In the lab, YAlO3 (P63/mmc) shows a = 3.68, c = 10.52 Å ((1,0)-type).
Q: What does PBE0 give for YAH (YAlO3)?
A: The lattice constant a is 3.453 Å and the unit-cell edge length c is 11.331 Å.

Experimentally, NiTe2 (P-3m1) has a formation enthalpy of -21 kcal/mol, or -0.304 eV/atom (298 K).
Q: What does r²SCAN+rVV10, corrected for spin-orbit coupling give for 1T-NiTe2?
A: The ΔEf is -0.24 eV atom⁻¹.

Task: estimate the HSEsol result for cotunnite-type BaI2.
Answer: calculated energy gap 4.14 eV

Experiment gives Fe2O3 (R-3c) an ordered moment of 5 μB (α, corundum, for Fe).
Task: estimate the PBE+U result for alpha-Fe2O3.
Answer: spin moment at the Fe site 3.78 Bohr magnetons

Measurements on CdS (P63mc) find a C33 of 93.8 GPa, a C44 of 15 GPa (wurtzite, 300 K) and a C66 of 16.3 GPa.
Task: estimate the HSE06+D3 result for hexagonal CdS.
Answer: C33 99.7 GPa, C44 14.6 GPa and C66 16.1 GPa

Experiment gives Ag7PbP3S12 (P21/c) a volume of 21.37 Å³/atom (293 K, diffraction).
Q: What does r²SCAN+D4 give for Ag7PbP3S12 [P2_1/c, monoclinic]?
A: The cell volume per atom is 21.4 Å^3/atom.

Task: estimate the BEEF-vdW result for skutterudite PrRu4P12.
Answer: polycrystalline shear modulus G 99.3 GPa, aggregate Young's modulus 246 GPa, polycrystalline Poisson's ratio ν 0.238, C11 284 GPa, C12 92.4 GPa and C13 92.4 GPa

Measurements on Sb (R-3m) find a bulk modulus of 38.3 GPa (298 K).
Q: What does r²SCAN+rVV10, Reuss's bound, as under hydrostatic pressure give for A7 Sb?
A: The bulk modulus K is 36 GPa.

As measured, GaV4Se8 (F-43m) has a = 10.135 Å (diffraction).
Q: What does revPBE give for lacunar spinel GaV4Se8 [F-43m]?
A: The lattice constant a is 10.330 Å.

Task: estimate the vdW-DF3-opt2 result for Tl2Cu2SnS4 [Ibam, orthorhombic].
Answer: ΔEf -0.35 eV atom⁻¹

Task: estimate the DFT-PBEsol result for BeAlSiO4(OH) [P2_1/c, monoclinic].
Answer: electronic dielectric constant 2.92

Q: What does revTPSS give for SrIn2As2 [P6_3/mmc, hexagonal]?
A: The bulk modulus K is 46 GPa.

Q: What does HSEsol give for Cs2W3O9(TeO3) [P63]?
A: The C33 is 50.1 GPa, the C44 is 17.5 GPa and the C66 is 50.3 GPa.

In the lab, CuP2 (P21/c) shows a volume of 16.14 Å³/atom (diffraction).
Task: estimate the RPBE result for CuP2 [P2_1/c, monoclinic].
Answer: cell volume per atom 16.8 Å^3/atom

As measured, ScAl (Pm-3m) has a = 3.45 Å (CsCl type, 298 K).
Task: estimate the optB88-vdW result for CsCl-type ScAl.
Answer: lattice constant a 3.369 Å

Task: estimate the LAK result for Ni2Mo3O8 [P63mc].
Answer: cell volume per atom 11.2 Å^3/atom

Q: What does RPBE give for SbSeI [Pnma] (remark: it relaxed far from the starting structure; the highest polar mode's)?
A: The frequency of the q = 0 transverse optical mode is 227 cm^-1.

As measured, Y5Sn3 (P63/mcm) has a = 8.902, c = 6.536 Å (hexagonal, hP16).
Task: estimate the LAK result for Y5Sn3 [P6_3/mcm, hexagonal].
Answer: lattice constant a 9.074 Å and unit-cell edge length c 6.661 Å

Task: estimate the B3LYP result for MnV2O4 [Fd-3m].
Answer: calculated minimum vertical gap between the valence and conduction bands 2.85 eV

Measurements on LiH (Fm-3m) find a refractive index of 1.9847 (at 589.2 nm, 298 K, prism refraction).
Q: What does DFT-PBEsol give for LiH [Fm-3m] (on the r2SCAN structure) (remark: on the structure from r²SCAN, of the electrons alone, at long wavelengths)?
A: The optical refractive index is 2.16 and the birefringence δ is 0.000.

Task: estimate the vdW-DF3-opt2 result for K3NaSn3Se8 [P4/nbm, tetragonal].
Answer: ΔEf -0.77 eV atom⁻¹

In the lab, BaMoO4 (I41/a) shows a highest zone-centre phonon of 892 cm⁻¹ (spontaneous Raman).
Q: What does PBE0 give for scheelite-type BaMoO4 [I4_1/a, tetragonal] (remark: without LO-TO splitting)?
A: The highest optical phonon frequency at Γ is 938 cm^-1.

Q: What does r²SCAN+D4 give for reedmergnerite (NaSi3BO8)?
A: The polycrystalline shear modulus G is 51.3 GPa, the aggregate Young's modulus is 126 GPa, the polycrystalline Poisson's ratio ν is 0.231, the C11 is 231 GPa, the C12 is 13.6 GPa and the C13 is 51.6 GPa.

In experiments on HgF (I4/mmm), the formation enthalpy is -485 kJ/mol for Hg2F2, or -1.26 eV/atom (298 K).
Q: What does r²SCAN, corrected for spin-orbit coupling give for HgF [I4/mmm, tetragonal]?
A: The ΔEf is -1.34 eV atom⁻¹.